First-principles data

Task: estimate the r2SCAN+SOC result for monoclinic Sc₅GeSeS₄ (No. 12) (+2.4% biaxial strain parallel to (010)).
Answer: density of states within about 0.4 eV of the Fermi energy 0.237 states/eV per atom

Q: What does HSE06+D3(BJ) give for orthorhombic BiH₃ (No. 40)?
A: The computed band gap is 3.0 eV.

Task: estimate the DFT-r2SCAN result for monoclinic K₂PbSnGeS₄ (No. 8) (with the lattice vectors of K₂PbSnGeSe₄).
Answer: optical transition energy (median) 4.330 eV

Task: estimate the vdW-DF2 result for tetragonal NaAlSiO₄ (No. 82) (remark: doubtful).
Answer: reciprocal of the direction-averaged inverse hole effective mass 5.691 m0

Q: What does DFT-PBEsol give for trigonal Zn₆TeS₅ (No. 157)?
A: The elastic constant C13 is 42.50 GPa, the elastic constant C33 is 139.8 GPa, the elastic constant C44 is 26.05 GPa, the Voigt-Reuss-Hill Poisson ratio ν_VRH is 0.310, the aggregate compressional wave velocity VP is 4.982 km s⁻¹ and the transverse acoustic velocity vT in polycrystalline form is 2.615 km s⁻¹.

Task: estimate the DFT-PBEsol result for monoclinic Sr₄GeSeI₂ (No. 10).
Answer: computed band gap 0.0 eV

Q: What does optB88-vdW give for YGe (F-43m)?
A: The density of states within about 0.2 eV of the Fermi energy is 1.758 states/eV per atom, the average electron speed at the Fermi level is 2.017 10⁵ m/s and the relative energy E_rel (reference: Cmcm structure) is 942.0 meV atom⁻¹.

Task: estimate the r2SCAN+SOC result for cubic LuVF₆ (No. 225) (remark: doubtful: the average over energy may be far from the value at the Fermi level itself, and can even change the other way).
Answer: density of states within about 0.2 eV of the Fermi energy 0.935 states/eV per atom

Q: What does r2SCAN+rVV10 give for hexagonal ScB₂N₃ (No. 176) (with the lattice vectors of AlB₂N₃)?
A: The effective mass of electrons is 0.71 m0.

When Rb2ReF6 (P-3m1) is measured, a = 6.01, c = 4.77 Å (trigonal).
Task: estimate the DFT-PBEsol result for Rb2ReF6 (P-3m1).
Answer: crystallographic density Dx 5.281 g/cc, average nearest-neighbor distance 2.177 Å, lattice constant a 6.002 Å, lattice parameter c 4.749 Å and ⟨dNN⟩ (Rb site, 12-fold coordination) 3.004 Å

Q: What does DFT-PBEsol give for monoclinic Pb₃S₂Br₂ (No. 12) (remark: without LO-TO splitting)?
A: The maximum zone-center phonon frequency (no LO-TO splitting) is 233 cm⁻¹.

Task: estimate the DFT-r2SCAN result for tetragonal ScIrRuB₂ (No. 119).
Answer: density of states within about 0.2 eV of the Fermi energy 0.323 states/eV per atom, Voigt–Reuss–Hill shear modulus 93.93 GPa, E_Hill 240.8 GPa, elastic constant C11 333.8 GPa, elastic constant C12 130.5 GPa and elastic constant C13 138.4 GPa

Task: estimate the MEAM (force field) result for rhombohedral FeCoNi₃ (No. 160) (pressurized to 8 GPa).
Answer: V/N 11 A^3/atom

Task: estimate the SCAN result for cubic KMnCl₃ (remark: doubtful).
Answer: effective mass of electrons 0.86 m0

Q: What does MACE-MPA-0 (machine-learned potential) give for tetragonal In₂GaP₂As (No. 107)?
A: The lowest ω_opt(Γ) (< 0 if imaginary) is -87.86 cm⁻¹.

Q: What does DFT-r2SCAN give for Ru2Pt2PdMn2Ni (C2/m) (on the lattice of Fe2Pt2PdMn2Ni)?
A: The density of states within about 0.2 eV of the Fermi energy is 1.069 states/eV per atom, the spin polarization near EF is 7.94 %, the Voigt–Reuss–Hill shear modulus is 68.94 GPa, the E_Hill is 185.5 GPa, the maximum local spin moment is 3.853 μ_B and the Voigt-Reuss-Hill Poisson ratio ν_VRH is 0.345.

Q: What does DFT-PBEsol give for CoIr6Al (P4/mmm) (on the lattice of CoCu6Al)?
A: The average nearest-neighbor distance is 2.511 Å and the ⟨dNN⟩ (Ir site, 12-fold coordination) is 2.534 Å.

Task: estimate the r2SCAN+D3(BJ) result for monoclinic Al₂Se₃S₂ (No. 8).
Answer: effective mass of electrons 0.31 m0

When NiGe (Pnma) is measured, the volume is 13.40 Å³/atom (diffraction).
Q: What does PET-OMat-S (machine-learned potential) give for hexagonal NiGe (No. 194)?
A: The V/N is 14 A^3/atom.

Q: What does HSE06+BSE give for trigonal RbAgSiCl₆ (No. 149) (pressurized to 4 GPa)?
A: The binding energy Eb of the lowest-energy direct exciton is 1.202 eV, the reflectivity at 589 nm is 9.592 % and the index of refraction at 589 nm is 1.897.

Q: What does N12 give for monoclinic CaBiSe₂Br (No. 12) (-0.75% biaxial strain parallel to (001))?
A: The effective mass of electrons is 0.30 m0.

Task: estimate the mBEEF result for tetragonal Pd₉Ni₂Au (No. 123) (pressurized to 12 GPa).
Answer: net magnetization 0.4 μB/atom

Task: estimate the DFT-r2SCAN result for cubic ReNiSn (No. 215) (pressurized to 20 GPa).
Answer: net magnetization 0.2 μB/atom

Q: What does DFT (LDA) give for tetragonal SiO₂ (No. 141)?
A: The relative energy E_rel (reference: C2/m structure) is 21.48 meV atom⁻¹.

Q: What does DFT-PBEsol give for tetragonal Nb₅CoZn₄ (No. 123) (remark: doubtful)?
A: The net magnetization is 0.0 μB/atom.

Task: estimate the DFT-HSE06 result for rhombohedral LaNiO₂ (No. 166) (remark: doubtful: the run may have ended in a false, metastable or unconverged electronic or spin state).
Answer: computed band gap 0.0 eV

As measured, BaTiO3 (Pm-3m) has a volume of 13.14 Å³/atom (298 K, diffraction).
Task: estimate the DFT-HSE06 result for cubic BaTiO3 (Pm-3m).
Answer: V/N 13 A^3/atom

Q: What does optB88-vdW give for MnCo3 (R-3m) (remark: doubtful: it includes the strain energy of another functional's geometry)?
A: The E_f is 0.1 eV atom⁻¹.

Task: estimate the DFT-HSE06 result for rhombohedral Cu₂Cr₃TaS₈ (No. 166) (spin-parallel state).
Answer: density of states within about 0.4 eV of the Fermi energy 0.033 states/eV per atom, spin polarization near EF -19.50 % and maximum local spin moment 2.762 μ_B

Q: What does MACE-MPA-0 (machine-learned potential) give for rhombohedral Sc₂InGaO₆ (No. 146) (uniaxial [112̄0] strain of +0.75%)?
A: The elastic strain energy is 0.412 meV atom⁻¹ and the longitudinal stress in uniaxial tension (+) or compression (−) is 1.490 GPa.

Task: estimate the DFT-r2SCAN result for rhombohedral In₄AlP₄As (No. 160).
Answer: E_f -0.4 eV atom⁻¹

Task: estimate the DFT-r2SCAN result for hexagonal La₂YScO₆ (No. 187) (-3% [0001] uniaxial strain, lateral dimensions fixed).
Answer: computed band gap 2.1 eV